First-principles data

formula & symmetry & case & method & result & expt. \\
\hline
tetragonal FeLa$_2$O$_4$ & I4/mmm, no. 139 & - & r2SCAN-L & electronic density of states near the Fermi level (within about 0.4 eV) 0.329 states/eV per atom; DOS spin polarization near E$_F$ -50.94 %; largest local magnetic moment (spin contribution) 2.498 Bohr magnetons & - \\
tetragonal ordered Hf$_{0.75}$Zr$_{0.25}$O$_2$ & P$\bar{4}$m2, no. 115 & (110) in-plane biaxial strain of -2% & HSE06@PBE & calculated electronic band gap 6.22 eV & - \\
tetragonal O$_{10}$RhSi$_4$ & P4/ncc, no. 130 & - & r2SCAN+rVV10 & atomic volume 13.4 A^3/atom & - \\
rhombohedral In$_7$P$_4$Sb$_3$ & R3m, no. 160 & - & PBEsol & ΔE$_f$ -0.09 eV/atom & - \\
CsSrBr3 & P4/mbm & - & r2SCAN & atomic volume 41.3 A^3/atom & - \\
cubic CrIr$_3$ & Pm$\bar{3}$m, no. 221 & - & BEEF-vdW & electronic density of states near the Fermi level (within about 0.2 eV) 0.751 states/eV per atom; mean magnitude of the group velocity on the Fermi surface 5.442 10⁵ m/s; DOS spin polarization near E$_F$ 43.23 %; G$_{Hill}$ 207.4 GPa; E$_{VRH}$ 503.5 GPa; C$_{11}$ 499.1 GPa & - \\
orthorhombic Al$_2$GaN$_3$ & Amm2, no. 38 & - & PBEsol & atomic volume 10.2 A^3/atom & - \\
C20H17ClN2O4 & P1 & at 8 GPa & HSE06+D3 & unit cell dimension a 4.962 angstrom; unit-cell edge length b 8.660 angstrom; c-axis lattice parameter 8.684 angstrom; volumetric mass density 1.917 g/cm³; mean nearest-neighbor separation 1.152 angstrom; shortest H–neighbor distance in the first coordination shell 1.023 angstrom & C20H17ClN2O4 (P1): a = 5.711, b = 9.011, c = 9.451 Å (single crystal, 296 K, single-crystal X-ray diffraction, on the paper's own axes) \\
Pd7Cd & Fm-3m & - & PBEsol & polycrystalline longitudinal elastic wave velocity v$_l$ 4.647 km/s; polycrystalline transverse sound velocity 2.108 km/s; Debye temperature from elastic constants 287.1 K & - \\
hexagonal AuBa$_4$Pt$_2$Zn & P$\bar{6}$m2, no. 187 & - & PBEsol & atomic volume 37.2 A^3/atom & - \\
tetragonal MgY$_2$ & I4/mmm, no. 139 & - & r2SCAN & electronic density of states near the Fermi level (within about 0.2 eV) 1.315 states/eV per atom; mean magnitude of the group velocity on the Fermi surface 2.112 10⁵ m/s & - \\
orthorhombic Au$_4$In & Imma, no. 74 & with the lattice vectors of Pt$_4$In & HSE06 & calculated electronic band gap 0.00 eV & - \\
orthorhombic MoTiV$_2$ & Immm, no. 71 & - & r2SCAN & atomic volume 14.7 A^3/atom & - \\
In3Al2N2As3 & R3m & +1.2% biaxial strain in the (0001) plane & SevenNet-0 (machine-learned potential) & energy difference ΔE with respect to the unstrained lattice 2.236 meV/atom; mean in-plane stress σ$_∥$ (positive = tensile) 1.391 GPa & - \\
rhombohedral AuH$_2$Li & R$\bar{3}$m, no. 166 & - & r2SCAN50 & calculated electronic band gap 3.32 eV & - \\
rhombohedral Al$_7$Mo$_6$ & R$\bar{3}$m, no. 166 & - & HLE17 & electronic density of states near the Fermi level (within about 0.4 eV) 0.603 states/eV per atom & - \\
tetragonal Sb$_2$Y & P4/nmm, no. 129 & with the lattice vectors of USb$_2$ & r2SCAN & electronic density of states near the Fermi level (within about 0.4 eV) 0.659 states/eV per atom & - \\
trigonal Co$_3$Fe$_2$Ge & P$\bar{3}$m1, no. 164 & - & SCAN & calculated electronic band gap 0.00 eV & - \\
rhombohedral Co$_2$GeLa$_2$ & R$\bar{3}$m, no. 166 & - & HSE06 & atomic volume 25.6 A^3/atom & - \\
monoclinic Al$_5$Cu$_4$Ru & C2/m, no. 12 & - & r2SCAN & compression modulus 135 GPa & - \\
monoclinic HgMnSSe & Cm, no. 8 & with the lattice vectors of HgZnSSe & PBEsol & electronic density of states near the Fermi level (within about 0.2 eV) 0.117 states/eV per atom; DOS spin polarization near E$_F$ -18.84 %; largest local magnetic moment (spin contribution) 4.117 Bohr magnetons & - \\
cubic ordered Ta$_{0.5}$Nb$_{0.5}$Co$_2$ & F$\bar{4}$3m, no. 216 & - & MACE-MPA-0 (machine-learned potential) & atomic volume 12.8 A^3/atom & - \\
Ag5Au3 & P4/mmm & - & PET-MAD-S 1.6 (machine-learned potential) & C$_{44}$ 35.93 GPa; ν$_{VRH}$ 0.372; polycrystalline longitudinal elastic wave velocity v$_l$ 3.147 km/s; polycrystalline transverse sound velocity 1.419 km/s; Debye temperature from elastic constants 183.3 K & - \\
Cd3HgTe4 & Pmm2 & - & PBE0-1/3 & calculated electronic band gap 2.20 eV & Cd0.75Hg0.25Te (alloy, F-43m): optical gap = 1.03 eV (film, electrodeposited, annealed at 300 C, optical absorption) \\